| Compound | Space group | System | observed | Theory | Remark | Result |
|---|---|---|---|---|---|---|
| α-alane (AlH3) | - | pressure: 3 GPa | - | DFT-LDA | - | shear modulus (Hill average) 56.45 GPa; Young's modulus (Hill average) 127.0 GPa; elastic constant C11 118.9 GPa; elastic constant C12 4.53 GPa; elastic constant C13 30.73 GPa |
| NaCl-type strontium oxide | - | pressure: 9 GPa | SrO (Fm-3m) at ambient pressure: longitudinal speed of sound 5.674 km/s (300 K, Hill average of single-crystal elastic constants), transverse speed of sound 3.49 km/s (240 K, Hill average of single-crystal elastic constants); SrO (rock salt, Fm-3m) at ambient pressure: Poisson's ratio 0.212 (single crystal, 300 K, Hill average from single-crystal constants, ultrasonic pulse), Debye temperature 438.1 K (298 K, from elastic constants, Hill average of single-crystal elastic constants, ultrasonic pulse) | GGA-PBEsol | - | Poisson's ratio (Hill average) 0.278; longitudinal speed of sound in a polycrystal 6.407 km/s; transverse speed of sound in a polycrystal 3.554 km/s; elastic Debye temperature 471.5 K |
| ZnBeSeTe | R3m | - | - | GGA-PBEsol | - | elastic constant C33 126.2 GPa; elastic constant C44 29.78 GPa; Poisson's ratio (Hill average) 0.269; longitudinal speed of sound in a polycrystal 4.535 km/s; transverse speed of sound in a polycrystal 2.549 km/s; elastic Debye temperature 300.4 K |
| Ba2PI | R-3m | - | - | GGA-PBEsol | - | volume 38.7 Å³/atom |
| Ti (titanium) | P6/mmm | pressure: 4 GPa | - | PET-OMat-S (machine-learned potential) | without LO-TO splitting | top optical phonon 222 cm-1 |
| 2H-SnS2 | P-3m1 | at 4.5 GPa | - | PBE+D3(BJ) | - | shear modulus (Hill average) 33.88 GPa; Young's modulus (Hill average) 87.20 GPa; elastic constant C11 155.6 GPa; elastic constant C12 50.39 GPa; elastic constant C13 42.66 GPa |
| ScTi2N | P63/mmc | - | - | GGA-PBEsol | - | energy of formation -0.97 eV/atom |
| SiSn | P-6m2 | - | - | GGA-PBEsol | - | bulk modulus 62 GPa |
| K (potassium) | Im-3m | - | plasma energy 3.72 eV (bcc, optical) | PBE+D3(BJ) | - | density of states within about 0.2 eV of the Fermi level 0.734 states/eV per atom; mean Fermi velocity 8.373 10⁵ m/s; Drude plasma energy (mean over directions) 4.224 eV; resistivity times mean free path, ρλ (mean over directions) 21.82 10⁻¹⁶ Ω m² |
| Li2CN2 (lithium cyanamide) | I4/mmm | biaxially strained by +3% in the (001) plane | - | r2SCAN meta-GGA | - | mean electron mass 0.78 m_e |
| GaTi2C MAX phase | - | using the Ti2AlC cell parameters | - | DFT-LDA | - | density of states within about 0.2 eV of the Fermi level 0.340 states/eV per atom |
| B32 GaLi | - | - | - | MACE-MPA-0 (machine-learned potential) | - | lowest optical phonon at the zone centre (negative if imaginary) 152.3 cm⁻¹ |
| antifluorite sodium selenide | - | uniaxial [001] strain of +3% | - | PET-OMAD-S (machine-learned potential) | - | energy relative to the unstrained cell 2.573 meV/atom; uniaxial stress, positive in tension 1.088 GPa |
| orthorhombic silicon disulfide | - | +3.6% axial strain along [100] at fixed cross-section | - | HSEsol | - | calculated smallest direct gap 4.115 eV |
| CrCaSe4 | I41/amd | - | - | GGA-PBEsol | - | density of states within about 0.4 eV of the Fermi level 0.382 states/eV per atom |
| CoTi2 | Fm-3m | - | CoTi2 (Fd-3m): volume 12.70 Å³/atom (diffraction) | PET-OMat-S (machine-learned potential) | - | volume 16.2 Å³/atom |
| L12 Pt3Sn | Pm-3m | - | volume 16.00 Å³/atom (diffraction) | r2SCAN meta-GGA | - | volume 16.3 Å³/atom |
| SnSi3 | P-4m2 | biaxially strained by +1.5% in the (001) plane | - | GW (G₀W₀@PBE) | - | calculated smallest direct gap 0.904 eV |
| rocksalt sodium chloride | - | - | shear modulus 14.5 GPa (rock salt, 300 K, Hill average of measured single-crystal elastic constants, Brillouin scattering), Young's modulus 42 GPa (single crystal, whisker, along its axis), C11 48.7 GPa (single crystal, 300 K), C12 12.7 GPa (NaCl type, single crystal) | GGA-PBEsol | - | hole mass (harmonic mean over directions) 1.249 m_e; shear modulus (Hill average) 15.29 GPa; Young's modulus (Hill average) 38.36 GPa; elastic constant C11 55.34 GPa; elastic constant C12 11.32 GPa |
| CdCaC2O6 | R-3 | - | - | GGA-PBEsol | - | mean lattice thermal conductivity at 300 K 3.494 W/(m K); lattice thermal conductivity across the c axis at 300 K 3.736 W/(m K); lattice thermal conductivity along the c axis at 300 K 3.010 W/(m K); mean lattice thermal conductivity at 300 K with a single isotope of each element 3.513 W/(m K) |
| SiO2 (silica) | Cc | pressure: 9 GPa | SiO2 (P42/mnm) at ambient pressure: highest zone-centre phonon 966.2 cm⁻¹ (Raman) | GGA-PBEsol | doubtful: the cell isn't fully relaxed; without LO-TO splitting | top optical phonon 1272 cm-1 |
| AlHfB4 | Pmmm | - | - | PET-OMAD-S (machine-learned potential) | - | bulk modulus 217 GPa |
| RbS3Cl | R3m | - | - | DFT-LDA | - | calculated band gap 1.46 eV |
| half-Heusler NiLuSb | - | - | - | GGA-PBEsol | - | shear modulus (Hill average) 67.33 GPa; Young's modulus (Hill average) 167.1 GPa; elastic constant C11 211.8 GPa; elastic constant C12 55.26 GPa; elastic constant C44 60.87 GPa |